compound	space group	case	theory	remark	theoretical direct band gap [eV]	experiment
chalcopyrite CuAlS$_2$	-	based on the r2SCAN crystal structure	B3LYP	-	3.55	band gap 3.45 eV
fluorite ThO$_2$	-	based on the r2SCAN crystal structure	an optimally tuned hybrid with spin-orbit coupling	-	6.77	band gap 5.75 eV
RbPb$_2$Cl$_5$	P2$_1$/c, No. 14	based on the r²SCAN-rVV10 crystal structure	B3LYP	-	5.13	band gap 4.83 eV (monoclinic)
Cs$_2$HfF$_6$	P$\bar{3}$m1, No. 164	-	r2SCANh	-	9.32	-
La3LuSe6	Pnnm	-	r2SCAN+D3	-	0.71	band gap 1.26 eV (powder, diffuse reflectance)
NaH$_3$Se$_2$O$_6$	P2$_1$/c, No. 14	based on the r2SCAN crystal structure	G0W0 from r2SCAN	-	7.49	optical gap 4.95 eV (α, single crystal, 293 K, optical absorption edge)
Mn$_2$O$_3$	Pbca, No. 61	-	r2SCANh	-	1.59	Mn2O3 (ζ, perovskite, P-1): band gap 0.45 eV (direct)
rhombohedral B$_4$C	-	based on the r2SCAN crystal structure	DD-RSH-CAM	-	2.70	band gap 2.09 eV (optical measurements)
monoclinic Ag$_3$VO$_4$	-	based on the r2SCAN crystal structure	CAM-B3LYP	-	5.50	-
LiGaS$_2$	Pna2$_1$, No. 33	based on the r2SCAN crystal structure	LAK	-	4.04	band gap 4.15 eV
LiLuF$_4$	I4$_1$/a, No. 88	-	LDA	-	7.32	band gap 10.4 eV (scheelite, single crystal)
antimonselite (Sb$_2$Se$_3$)	-	based on the r²SCAN-rVV10 crystal structure	r2SCANh	-	1.53	smallest direct gap 1.17 eV (orthorhombic, 298 K)
Pb$_2$Nb$_2$O$_3$(SeO$_3$)$_4$	C2/c, No. 15	based on the r2SCAN crystal structure	r2SCAN0	-	4.85	-
Zn$_2$Mo$_3$O$_8$	P6$_3$mc, No. 186	-	r2SCANh	-	2.72	smallest direct gap 1.9 eV (single crystal, photoelectrochemical photocurrent spectrum)
iseite (Mn$_2$Mo$_3$O$_8$)	-	-	LAK	-	1.33	-
Ba$_2$YInTe$_5$	Cmc2$_1$, No. 36	-	PBE0	-	2.10	band gap 1.36 eV (powder, diffuse reflectance)
6H-perovskite Ba$_3$ZnSb$_2$O$_9$	-	-	HSE06, corrected for spin-orbit coupling	-	4.22	-
beta-SrCN$_2$	-	-	B3LYP	-	5.58	-
cubic Tl$_2$O$_3$	-	-	r2SCAN0	-	1.23	band gap 1.4 eV
monoclinic NaSbS2	C2/c	on the r2SCAN structure	evGW0	-	2.10	NaSbS2 (alloy, Fm-3m): smallest direct gap 2.0 eV (film, optical absorption)
BaV$_2$O$_6$·H$_2$O	P2$_1$2$_1$2$_1$, No. 19	based on the r2SCAN crystal structure	HSE06 with spin-orbit coupling	-	4.77	-
Rb$_4$Ge(P$_2$S$_6$)$_2$	C2/c, No. 15	based on the r²SCAN-rVV10 crystal structure	G0W0 from r2SCAN	-	4.03	-
AsI$_3$	R$\bar{3}$, No. 148	-	BEEF-vdW	-	2.27	-
In$_2$Te$_3$	Imm2, No. 44	-	RPBE	-	0.29	In2Te3 (F-43m): smallest direct gap 1.14 eV (298 K)
Tb$_3$Fe$_5$O$_{12}$	Ia$\bar{3}$d, No. 230	-	r2SCAN+rVV10	4f levels left out	1.57	-
MgAl$_2$O$_4$ spinel	Fd$\bar{3}$m, No. 227	-	r²SCAN	-	6.16	-
Zn2MoO4(SeO3)	P21	on the r2SCAN structure	r2SCAN0	-	6.33	-
Tl3TaS4	I-43m	-	optB86b-vdW	-	2.54	optical gap 2.6 eV (optical transmittance edge)
Cs$_2$CuNbSe$_4$	Fddd, No. 70	based on the r²SCAN-rVV10 crystal structure	G0W0 from PBE	-	3.16	-
Cs2HgSe2	Pbam	-	HSE	-	2.80	optical gap 3.0 eV (at an unstated temperature, by diffuse reflectance, on a powder)
Tl$_2$S	R3, No. 146	based on the r²SCAN-rVV10 crystal structure	G0W0 from PBE	-	1.54	band gap 1.12 eV (anti-CdI2-type superstructure, optical absorption)
HgCl	I4/mmm, No. 139	based on the r²SCAN-rVV10 crystal structure	an optimally tuned hybrid with spin-orbit coupling	-	4.74	-